First-principles data

formula  symmetry  system  lab value  theory  remark  result
VSnS2Se2  P-3m1, #164  -  -  r2SCAN+D3(BJ)  -  c13 12.00 GPa; c33 34.21 GPa; c44 7.23 GPa; largest atomic spin magnetic moment 1.370 μ_B; ν (Hill average) 0.363
Pb5SnTe6  C2/m, #12  biaxially strained by +1.5% in the (100) plane  -  r2SCAN+rVV10  -  E_strain 2.983 meV atom⁻¹; avg. in-plane stress (+ = tension) 0.928 GPa
Cs2HgSe2  I4/mmm, #139  -  Cs2HgSe2 (Pbam): volume = 39.83 Å³/atom (100 K, diffraction)  DFT-r2SCAN  -  mean atomic volume 48 Å^3/atom
B8 barium oxide  -  -  -  DFT-r2SCAN  -  mean atomic volume 21 Å^3/atom
InGeCrF6  P3, #143  uniaxial strain ∥ [11-20]: -1.5%  -  r2SCAN+rVV10  doubtful  lowest optical-branch frequency at the BZ center (negative for an imaginary mode) 51.48 1/cm
La2Ir2Ni  Immm, #71  biaxially strained by +4.5% in the (001) plane  -  DFT-HSE06  -  mean atomic volume 22 Å^3/atom
magnesium tetraphosphide (MgP4)  P2_1/c, #14  -  -  DFT-r2SCAN  -  lowest optical-branch frequency at the BZ center (negative for an imaginary mode) 127.0 1/cm; mean phonon thermal conductivity κph at a temperature of 300 K 7.852 W/mK; κl,avg (300 K, no isotope scattering) 7.921 W/mK
NaLa2TaO6  P21/c  -1.6% biaxial strain in the (010) plane  -  CHGNet 0.3.0 (machine-learned potential)  -  mean atomic volume 14 Å^3/atom
ordered Mg0.5Zn0.5O  P4/mmm, #123  -  Mg0.5Zn0.5O (alloy): band gap = 4.5 eV (film)  DFT-HSE06  -  calculated band gap 3.5 eV
titanium orthosilicate (TiSiO4)  I4_1md, #109  -  -  MACE-MPA-0 (machine-learned potential)  -  mean atomic volume 9 Å^3/atom
lead hafnate (PbHfO3)  C2/m, #12  -  -  DFT-PBEsol  without LO-TO splitting  highest optical phonon frequency at Γ 629 1/cm
D022 TaPd3  I4/mmm  -  -  DFT-PBEsol  -  phonon contribution to the basal-plane electrical resistivity at 300 K 8.872 μΩ cm; e-ph resistivity at 300 K (I ∥ c) 11.87 μΩ cm; λe-ph 0.170; average distance an electron travels between collisions at 300 K 16.27 nm
LaHf2Ni  P4/mmm  -  -  DFT-PBEsol  -  in-plane ρ0 × λ (⊥ c) 13.26 10⁻¹⁶ Ω m²; (ρλ)_c 12.28 10⁻¹⁶ Ω m²; ν (Hill average) 0.303; vL (polycrystal) 3.471 km/s; isotropic aggregate VS 1.846 km/s; ΘD (elastic) 224.1 K
GeSi5  Imm2  -  -  DFT-r2SCAN  -  unit-cell edge length a 3.873 Å; length of lattice vector b 11.62 Å; lattice parameter c 5.477 Å; mass per unit volume 2.871 g/cm³; average distance from each atom to its closest neighbor 2.362 Å
Bi3S3O2  I4/mmm, #139  biaxially strained by +2.4% in the (001) plane  -  TASK  -  calculated band gap 0.9 eV
SrIr3Ga2  P6/mmm, #191  -  -  DFT-PBEsol  -  bulk modulus B 168 GPa